According to DFT-PBEsol, chalcopyrite CuInSe2 (space group I-42d) (at 4 GPa) (remark: without LO-TO splitting) has a top zone-centre optical mode of 235 1/cm. Experimentally, CuInSe2 (I-42d) at ambient pressure has a highest zone-centre phonon of 212 cm⁻¹ (unpolarised far-infrared reflectivity).
According to DFT-PBEsol, NaGaAs (space group No. 12) (+2.25% shear strain between [001] and [010]) (remark: without LO-TO splitting) has a top zone-centre optical mode of 261 1/cm.
According to BEEF-vdW, L12 Pt₃Pb (space group No. 221) (remark: without LO-TO splitting) has a top zone-centre optical mode of 139 1/cm.
According to PET-OMat-S (machine-learned potential), TiTa2W5 (space group I4/mmm) (remark: without LO-TO splitting) has a top zone-centre optical mode of 267 1/cm.
At the HSE03 level, KICl₂ (space group No. 166) (remark: without LO-TO splitting) shows a top zone-centre optical mode of 266 1/cm.
According to DFT-PBEsol, Cu2CdSnS2Te2 (space group Fmm2) (at 1 GPa) (remark: without LO-TO splitting) has a top zone-centre optical mode of 293 1/cm.
According to DFT-HSE06, Na₂InYI₆ (space group No. 146) (remark: without LO-TO splitting) has a top zone-centre optical mode of 161 1/cm.
At the DFT (LDA) level, ZnPd2In (space group P4/mmm) (remark: without LO-TO splitting) shows a top zone-centre optical mode of 217 1/cm.
According to DFT-PBEsol, Sr₂HgO₂Cl₂ (space group No. 12) (+0.5% biaxial strain in the (001) plane) (remark: without LO-TO splitting) has a top zone-centre optical mode of 600 1/cm.
At the DFT-PBEsol level, Cd₅S₄Te (space group No. 156) (on the lattice of Hg5S4Te) (remark: without LO-TO splitting) shows a top zone-centre optical mode of 283 1/cm.
At the DFT-HSE06 level, Ta₂W₄Mo (space group No. 166) (remark: without LO-TO splitting) shows a top zone-centre optical mode of 248 1/cm.
According to EAM (force field), TiCuAl (space group Imma) (remark: without LO-TO splitting) has a top zone-centre optical mode of 429 1/cm.
According to DFT-PBEsol, RbIO3 (space group R3m) (remark: without LO-TO splitting) has a top zone-centre optical mode of 703 1/cm.
According to DFT-PBEsol, MgZn₄Se₃Te₂ (space group No. 160) (remark: without LO-TO splitting) has a top zone-centre optical mode of 284 1/cm.
At the PET-OMAD-S (machine-learned potential) level, MgScCu₂ (space group No. 225) (remark: without LO-TO splitting) shows a top zone-centre optical mode of 277 1/cm.
At the DFT-HSE06 level, ScCdPd₄ (space group No. 216) (on the lattice of ScCdNi4) (remark: without LO-TO splitting) shows a top zone-centre optical mode of 501 1/cm.